DFT results

Within an independent-particle absorption spectrum (r2SCAN+U, shifted to HSE06's gap), brannerite-type MnV2O6 (C2/m) (gap: HSE06, wavelength: 589, thickness: 500) is found to have a theoretical offset of the absorption edge above E$_{g}$ of 0.17 eV, a polarization anisotropy of the absorption onset of 0.11 eV, a linear absorption coefficient at a wavelength of 589 nm of 0.00 per μm, a photovoltaic efficiency limit for an absorber thickness of 500 nm of 13.9 %, a refractive index n (λ = 589 nm) of 2.69 and a birefringence (λ = 589 nm) of 0.399. Within DFT (PBE), BaMg2 (I41/amd) is found to have a density ρ of 2.65 g/cm^3, an energy relative to competing phases of 122 meV atom⁻¹, a cohesion energy of 1.60 eV atom⁻¹ and an electronic density of states at the Fermi level N(E$_{F}$) of 0.99 per eV per atom. SrPdO$_{3}$ (Pm$\bar{3}$m) was studied in r2SCAN meta-GGA, where its volume per atom equals 12 Å3/atom. CsHg4Cl5 (I4/mmm) was studied in DFT (PBE), where its magnetization M equals 0.0 μB/atom. Within HSE06 hybrid DFT, CsRb$_{2}$Bi (Fm$\bar{3}$m) is found to have a theoretical energy gap of 0.9 eV. Rb$_{2}$PdC$_{4}$ (P$\bar{3}$m1) was studied in r2SCAN+rVV10, where its magnetization M equals 0.0 μB/atom. silver selenide (P2$_{1}$2$_{1}$2$_{1}$) was studied in r2SCAN meta-GGA, where its density ρ equals 8.11 g/cm^3, its energy relative to competing phases equals -60 meV atom⁻¹, its cohesion energy equals 2.89 eV atom⁻¹ and its electronic density of states at the Fermi level N(E$_{F}$) equals 0.02 per eV per atom. When it is measured, the density is 8.2 g/cm³ (orthorhombic) and the cohesive energy is 2.91 eV per atom (heats of formation). cesium chromium trichloride (C222$_{1}$) was studied in a study of an altermagnet's splitting in HSE06 (with r2SCAN+rVV10's k-mesh correction) (remark: from a coarse k-mesh), where its average altermagnetic splitting ⟨ΔE⟩ from HSE06 equals 0.003 eV. Within r2SCAN+rVV10, NaSrBiO3 (P31) is found to have a formation energy of -2.0 eV atom⁻¹. Within an optimally tuned hybrid (PBE-based, with a spin-orbit correction), Li$_{2}$SrCaF$_{6}$ (Cm) is found to have a theoretical lowest direct band gap minus fundamental band gap from the optimally tuned hybrid of 0.00 eV. Rb$_{2}$CuAuBr$_{6}$ (C2/m) was studied in r2SCAN meta-GGA, where its ε$_{∞}$ (r2SCAN) equals 7.23. NaBeBO3 (P21/c) was studied in r2SCAN+rVV10, where its volume per atom equals 10 Å3/atom. RbHo(SO$_{4}$)$_{2}$ (P$\bar{3}$m1) was studied in HSE06 hybrid DFT (remark: 4f levels left out), where its theoretical energy gap equals 7.3 eV. Within r2SCAN meta-GGA, BaCu6O8 (Fm-3m) is found to have a density ρ of 5.12 g/cm^3, an energy relative to competing phases of 283 meV atom⁻¹, a cohesion energy of 4.01 eV atom⁻¹ and an electronic density of states at the Fermi level N(E$_{F}$) of 0.49 per eV per atom. HgIO$_{3}$ (C2/m) was studied in HSE06 hybrid DFT, where its theoretical energy gap equals 3.2 eV. Within r2SCAN meta-GGA, Lu$_{2}$Mn$_{3}$Fe (R$\bar{3}$m) is found to have a theoretical energy gap of 0.0 eV. Within HSE06 hybrid DFT, lithium zinc phosphide (P6$_{3}$mc) is found to have a theoretical energy gap of 2.0 eV. In the lab, LiZnP (F-43m) shows a band gap of 2.04 eV (optical measurement at room temperature). Within r2SCAN+rVV10, Ni2Ta6C3S6 (P-3m1) is found to have a density ρ of 9.87 g/cm^3, an energy relative to competing phases of 76 meV atom⁻¹, a cohesion energy of 6.85 eV atom⁻¹ and an electronic density of states at the Fermi level N(E$_{F}$) of 0.28 per eV per atom. NiNb$_{4}$S$_{8}$ (P6$_{3}$/mmc) was studied in PBEsol+DMFT at 600 K with a fixed double counting, paramagnetic, where its E$_{g}$ (DMFT, paramagnetic) equals 0.0 eV, its DFT+DMFT mass enhancement factor equals 1.5, its γ$_{DMFT}$ per f.u. equals 34.1 mJ/(mol K²), its largest instantaneous local magnetic moment along one axis from DMFT equals 1.68 μ_B and its largest screened local moment along one axis from paramagnetic DMFT equals 0.5 μ_B. CuMgAlCl6 (P1) was studied in HSE06 hybrid DFT, where its theoretical smallest direct gap equals 4.35 eV. Within DFT (PBE), Zr$_{2}$NH (P3m1) is found to have a volume per atom of 13 Å3/atom. Rb$_{2}$CoO$_{3}$ (Cmcm) was studied in HSE06 hybrid DFT, where its formation energy equals -1.3 eV atom⁻¹. Within r2SCAN meta-GGA, LuAgSe$_{2}$ (P2$_{1}$2$_{1}$2$_{1}$) is found to have a first-stage gravimetric selenium release capacity of 9.0 %. Within DFT (PBE), Na$_{2}$PtS$_{2}$ (Cmc2$_{1}$) is found to have a volume per atom of 21 Å3/atom.